{"formula": "LuAsO4", "sg": "I41/a", "xc": "HSE", "remark": "doubtful: it includes the strain energy of another functional's geometry", "enthalpy of formation [eV atom⁻¹]": -2.45}
{"formula": "face-centered tetragonal indium metal", "case": "+1% uniaxial strain parallel to [001]", "xc": "DFT-LDA", "N(E) within ~0.2 eV of E_F [states/eV per atom]": 0.435, "mean Fermi speed [10⁵ m/s]": 14.99, "Drude ħω_p (rms average over x, y and z) [eV]": 10.19, "free-carrier plasma energy in the ab plane [eV]": 10.13, "intraband plasma energy for polarisation parallel to the c axis [eV]": 10.30, "direction-averaged ρλ [10⁻¹⁶ Ω m²]": 7.588, "experimental value": "unstrained In (I4/mmm): plasma energy 10.9 eV (unrestricted Drude plus two-Lorentz fit)"}
{"formula": "YTeF", "sg": "P63mc", "xc": "HSE", "calculated energy band gap [eV]": 2.17}
{"formula": "Ca2Ti2SnSiO10", "sg": "C2", "case": "+0.75% biaxial strain in the (010) plane", "xc": "rigid-ion Morse (force field)", "cell volume per atom [Å³ per atom]": 12.8}
{"formula": "Mg2CdZnO4", "sg": "#115", "case": "under 6 GPa pressure", "xc": "HSE", "calculated E_g (direct) [eV]": 3.020}
{"formula": "LaAuGe", "sg": "#187", "xc": "M06-SX", "calculated energy band gap [eV]": 0.00}
{"formula": "Pd", "sg": "Fm-3m", "case": "+3.6% uniaxial strain along [110]", "xc": "EAM (force field)", "strain energy E_s [meV atom⁻¹]": 4.966, "axial stress under uniaxial loading (tensile positive) [GPa]": 2.688}
{"formula": "Ga2CO", "sg": "P-4m2", "xc": "TASK", "calculated E_g (direct) [eV]": 1.932}